## rhombohedral In2MgS2Se2 in R-3m
r2SCAN results
V/N: 26.3 Å3/atom

## L12 LaSn3 in Pm-3m
r2SCAN+rVV10 results
V/N: 27.2 Å3/atom
expt.: volume 27.17 Å³/atom (diffraction)

## Cs2Ga2Sb2O7 in P-3m1
r2SCAN results
V/N: 20.5 Å3/atom

## orthorhombic InNi2Tb2 in Cmmm
r2SCAN results
V/N: 20.3 Å3/atom

## triclinic BiO4Pt2 in P-1
r2SCAN results
V/N: 13.2 Å3/atom

## kesterite Ag2GeSe4Zn
r2SCAN+rVV10 results
V/N: 24.4 Å3/atom

## triclinic Ba8O32Sr7Tc in P1
r2SCAN results
V/N: 15.8 Å3/atom

## triclinic Ca16O48Sn15Ti in P-1
r2SCANh results
V/N: 12.2 Å3/atom

## rhombohedral CSeY2 in R-3m
HSE06 results
V/N: 20.1 Å3/atom

## Co13Pt2 in P-1
r2SCAN results
V/N: 11.7 Å3/atom

## tetragonal Al2MgTe4 in I-4
r2SCAN+rVV10 results
V/N: 32.3 Å3/atom

## SrCu2GeS4 in I-42m
HSE06+D3 results
V/N: 19.4 Å3/atom
expt.: SrCu2GeS4 (P32): volume 20.81 Å³/atom (diffraction)